{"formula": "Pd4In3", "sg": "R-3", "xc": "PET-OMAD-S (machine-learned potential)", "shear modulus (VRH average) [GPa]": 21.60, "Young's modulus E in the Hill approximation [GPa]": 61.33, "second-order elastic constant C11 [GPa]": 182.7, "second-order elastic constant C12 [GPa]": 100.2, "second-order elastic constant C13 [GPa]": 90.94, "second-order elastic constant C33 [GPa]": 218.5}
{"formula": "tetragonal Cs2FeBrF6", "sg": "I4/mmm, #139", "case": "-1.2% [110] uniaxial strain", "xc": "HSE12", "calculated energy gap [eV]": 3.64}
{"formula": "Ag5Pd5Sn2", "sg": "Pmm2", "case": "Pmm2 order with 58% unlike pairs", "xc": "r²SCAN", "cell volume per atom [Å^3/atom]": 16.8}
{"formula": "triclinic Pb4Sb6S13", "sg": "P1, #1", "case": "at 1 GPa", "xc": "r2SCAN+rVV10", "a [Å]": 3.978, "lattice parameter b [Å]": 16.32, "unit-cell parameter c [Å]": 17.30, "mass per unit volume [g/cm^3]": 5.907, "average nearest-neighbor distance [Å]": 2.560, "shortest Sb–X distance (X in the first shell) [Å]": 2.422, "expt.": "Pb4Sb6S13 (robinsonite, triclinic, P-1) at ambient pressure: density 5.74 g/cm³ (X-ray density)"}
{"formula": "orthorhombic NbRuIrCu", "sg": "Pmmm, #47", "xc": "r²SCAN", "cell volume per atom [Å^3/atom]": 14.2}
{"formula": "AuCu3", "sg": "Pmm2", "xc": "r²SCAN", "cell volume per atom [Å^3/atom]": 13.2, "expt.": "AuCu3 (Pm-3m): volume 13.08 Å³/atom (diffraction)"}
{"formula": "orthorhombic Mn2Hg5Ga", "sg": "Pbam, #55", "xc": "r²SCAN", "remark": "not the ground state", "calculated energy gap [eV]": 0.00}
{"formula": "Pb2Hf7O16", "sg": "R-3", "xc": "GGA-PBEsol", "cell volume per atom [Å^3/atom]": 12.4}
{"formula": "monoclinic LiAgHgSiTe4", "sg": "Pc, #7", "xc": "SevenNet-l3i5 (machine-learned potential)", "frequency of the lowest Γ-point optical mode (negative values denote imaginary frequencies) [cm-1]": 22.43}
{"formula": "trigonal Mo2CrNbN4", "sg": "P-3m1, #164", "xc": "HSE06", "second-order elastic constant C33 [GPa]": 781.5, "second-order elastic constant C44 [GPa]": 239.2, "Poisson's ratio (Hill)": 0.217, "polycrystalline P-wave velocity [km/s]": 8.820, "transverse elastic wave velocity in the polycrystal [km/s]": 5.301, "Debye characteristic temperature from elastic data [K]": 821.2}
{"formula": "PbZn3S4", "sg": "R3m", "xc": "PET-OMAD-S (machine-learned potential)", "ΔH_f [eV per atom]": -0.65}
{"formula": "SrH2F4", "sg": "Fddd", "xc": "LDA", "electron band mass [m_0]": 0.55}
{"formula": "Mg3CdPbO6", "sg": "R3m", "xc": "r2SCAN+D3(BJ)", "density of states within about 0.4 eV of the Fermi energy [states/eV per atom]": 0.379}
{"formula": "tetragonal BaPbCl4", "sg": "P4/mmm, #123", "xc": "PET-MAD-S 1.6 (machine-learned potential)", "shear modulus (VRH average) [GPa]": 11.97, "Young's modulus E in the Hill approximation [GPa]": 32.46, "second-order elastic constant C11 [GPa]": 54.54, "second-order elastic constant C12 [GPa]": 33.91, "second-order elastic constant C13 [GPa]": 24.12, "second-order elastic constant C33 [GPa]": 64.98}
{"formula": "rutile WO2", "sg": "P42/mnm", "case": "+1% biaxial strain in the (100) plane, other dimensions held", "xc": "r²SCAN", "density of states within about 0.2 eV of the Fermi energy [states/eV per atom]": 0.311, "mean in-plane stress σ_∥ (positive = tensile) [GPa]": 6.451}
{"formula": "monoclinic ZrMo2O8 (zirconium molybdate)", "sg": "C2/m, #12", "case": "+0.8% [001] uniaxial strain", "xc": "HSE06+D3(BJ)", "calculated energy gap [eV]": 4.32}
{"formula": "trigonal Pb3Cu2Zn2P4", "sg": "P-3m1, #164", "xc": "PET-OMat-S (machine-learned potential)", "ΔH_f [eV per atom]": -0.08}
{"formula": "orthorhombic Fe2CoAl2Ga2", "sg": "Fmmm, #69", "xc": "PET-OMAD-S (machine-learned potential)", "cell volume per atom [Å^3/atom]": 12.7}
{"formula": "TiTaMn4", "sg": "F-43m", "xc": "WC", "remark": "doubtful: it includes the strain energy of another functional's geometry", "ΔH_f [eV per atom]": -0.25}
{"formula": "orthorhombic Be5STe4", "sg": "Imm2, #44", "xc": "GW (G₀W₀@r2SCAN)", "calculated direct band gap [eV]": 2.641}
{"formula": "tetragonal BaZrN2", "sg": "P4/nmm, #129", "case": "+3% [001] uniaxial strain", "xc": "r2SCAN+rVV10", "directionally averaged hole effective mass (harmonic mean) [m_0]": 0.534, "strain energy E_s [meV per atom]": 4.613, "σ_uniaxial (tensile > 0) [GPa]": 2.741}
{"formula": "Nb2Ti4Co3", "sg": "P-3m1", "xc": "SevenNet-l3i5 (machine-learned potential)", "second-order elastic constant C11 [GPa]": 184.9, "second-order elastic constant C12 [GPa]": 107.1, "second-order elastic constant C13 [GPa]": 104.5, "second-order elastic constant C33 [GPa]": 245.6, "second-order elastic constant C44 [GPa]": -12.87}
{"formula": "orthorhombic CdFe2O4 (cadmium ferrite)", "sg": "Imma, #74", "xc": "HSE06", "transverse elastic wave velocity in the polycrystal [km/s]": 3.357, "Debye characteristic temperature from elastic data [K]": 494.7}
{"formula": "RuTiTaO6", "sg": "P42nm", "xc": "r²SCAN", "maximum site-projected spin moment [μ_B]": 0.823}